* BiAlPAs (P3m1): TPSS atomic volume 28.1 Å3/atom
* hexagonal InGaO3 (P63/mmc), +1.5% uniaxial strain along [0001]: PBE atomic volume 12.2 Å3/atom; vs measured: unstrained InGaO3 (P63/mmc): volume 11.42 Å³/atom (diffraction)
* Ni2IrSi6 (No. 164): PBEsol atomic volume 13.8 Å3/atom
* ZnCdMg4O6 (No. 164), uniaxially strained by -1% along [11-20]: PBEsol atomic volume 10.0 Å3/atom
* Ru2CoAl3 (Pmmm): LDA atomic volume 12.4 Å3/atom
* Na4IrO4 (I4/m), -1.2% uniaxial strain along [110]: SevenNet-0 (machine-learned potential) atomic volume 14.1 Å3/atom
* W4S3Se5 (No. 156): PET-MAD-S 1.6+D3(BJ) (machine-learned potential) atomic volume 19.6 Å3/atom
* SnHfO4 (No. 65): LAK atomic volume 12.4 Å3/atom
* MoWS2Te2 (No. 156), under biaxial strain of -1.5% in the (0001) plane: SevenNet-0+D3(BJ) (machine-learned potential) atomic volume 19.8 Å3/atom
* Al2NP (No. 187): rev-vdW-DF2 atomic volume 20.3 Å3/atom
* Si2GeO6 (No. 21): PBE atomic volume 14.9 Å3/atom
* B5NP2As2 (No. 160): MACE-MPA-0 (machine-learned potential) atomic volume 11.5 Å3/atom